Calculated properties

We ran PET-MAD-S 1.6+D3(BJ) (machine-learned potential) on In2Al5Sb6As (space group R3m) and found that its average volume per atom is 29.6 Å^3/atom. When CrGeO3 (space group Pmma) (NM calculation) is calculated with rVV10, the average volume per atom is 10.9 Å^3/atom. When Pt2Co4Pd (space group R3m) is calculated with EAM (force field), the average volume per atom is 12.9 Å^3/atom. We ran r²SCAN+D3(BJ) on C22H24S2 (space group P-1) (under an applied pressure of 1 GPa) and found that its average volume per atom is 8.5 Å^3/atom. In experiments on C22H24S2 (P-1) at ambient pressure, the volume is 9.79 Å³/atom (300 K, diffraction). When Ba2Co4Cu2As5 (space group I4/mmm) is calculated with PBE, the average volume per atom is 18.6 Å^3/atom. We ran SevenNet-l3i5 (machine-learned potential) on BaIrPbO6 (space group P312) and found that its average volume per atom is 17.0 Å^3/atom. When K4NiPdS4 (space group C2/m) (-3.6% biaxial strain in the (001) plane) is calculated with HSE06, the average volume per atom is 22.6 Å^3/atom. We ran CHGNet 0.3.0 (machine-learned potential) on brookite TiO2 (space group Pbca) and found that its average volume per atom is 11.0 Å^3/atom. Measurements on it find a volume of 10.72 Å³/atom (diffraction).